| crystal | space group | case | functional | remark | result | measured |
|---|---|---|---|---|---|---|
| FeIrNbNi | Pmmm | under biaxial strain of -3% in the (001) plane | TPSS | - | density of states within about 0.2 eV of the Fermi level 0.522 states/eV per atom; mean Fermi velocity 4.156 10⁵ m/s; spin polarisation near the Fermi level -45.34 %; largest spin moment on one atom 1.788 μB | - |
| tantalum disulfide (TaS2) | P42/mnm | - | rVV10 | - | density of states within about 0.2 eV of the Fermi level 0.497 states/eV per atom | - |
| lanthanum antimonide (LaSb) | F-43m | - | DFT (PBEsol) | - | volume 46.3 Å³/atom | LaSb (Fm-3m): volume 34.35 Å³/atom (diffraction) |
| Au2Nb3 | I4/mmm | uniaxial strain ε = -3% along [001] | LAK | - | density of states within about 0.2 eV of the Fermi level 0.603 states/eV per atom | - |
| AlBaFSi | P4/nmm | - | HSE06 hybrid DFT | doubtful: it includes the strain energy of another functional's geometry | formation energy -1.74 eV/atom | - |
| Ag3Co12Pd | P-6m2 | - | MACE-MPA-0 (machine-learned potential) | - | formation energy 0.21 eV/atom | - |
| Ca4Ni4Pb | C2/m | - | MACE-MPA-0 (machine-learned potential) | - | lowest optical phonon at the zone centre (negative if imaginary) 55.68 cm⁻¹ | - |
| PdSi4Zr4 | C2/m | - | DFT (PBEsol) | - | density of states within about 0.2 eV of the Fermi level 0.538 states/eV per atom | - |
| Zr2Al3Ga | Fmmm | - | DFT (PBEsol) | - | volume 17.5 Å³/atom | - |
| C3N6Y2 | R-3c | under biaxial strain of +3.6% in the (0001) plane | r2SCAN meta-GGA | - | theoretical band gap 4.37 eV | - |
| CaCd4O8Sr3 | Pm | - | DFT (PBEsol) | - | electron effective mass 0.25 m_e | - |
| CdSe3TeZn3 | R3m | - | DFT (PBEsol) | - | formation energy -0.55 eV/atom | - |